DFT results

PET-OMAD-S (machine-learned potential) run on gold copper indium antimonide Au₂CuInSb [P3m1] finished: elastic stiffness constant C44 = 10.08 GPa, Poisson's ratio (Hill) = 0.445, longitudinal wave speed c_L in a polycrystal = 3.017 km/s, polycrystalline shear wave velocity = 0.952 km/s, Debye temperature derived from elastic moduli = 119.4 K
PBEsol run on ordered Hf₀.₅Ti₀.₅O₂ [Pmn2₁], +2.25% biaxial strain in the (001) plane, other dimensions held finished: theoretical bandgap = 3.29 eV; vs measured: Hf0.5Ti0.5O2 (orthorhombic, Pbcn): optical gap = 3.42 eV (film, annealed, indirect allowed transition, XPS Hf:Ti 0.38:0.62, optical absorption)
PET-MAD-S 1.6 (machine-learned potential) run on ordered PbS₀.₂₅Se₀.₇₅ [P4/mmm] finished: enthalpy of formation = -0.69 eV per atom
AM05 run on B₄As₃Sb [Cm], -3% biaxial strain in the (001) plane finished: mean atomic volume = 14.2 Å^3/atom
r²SCAN run on titanium cobalt germanide Ti₄Co₇Ge₆ [Im3̄m], at 4.5 GPa finished: average DOS within approximately ±0.4 eV of the Fermi level = 0.519 states/eV per atom
LDA run on ordered Si₀.₅Ge₀.₄Sn₀.₁ [R3m] finished: average DOS within approximately ±0.2 eV of the Fermi level = 0.091 states/eV per atom
Vashishta (force field) run on wurtzite InP, -3% biaxial strain in the (11-20) plane finished: mean atomic volume = 25.0 Å^3/atom; vs measured: unstrained InP (F-43m): volume = 25.03 Å³/atom (diffraction)
PW91 run on SrCaTiSnO₆ [Pmmm] (remark: doubtful) finished: electron effective mass = 1.88 m₀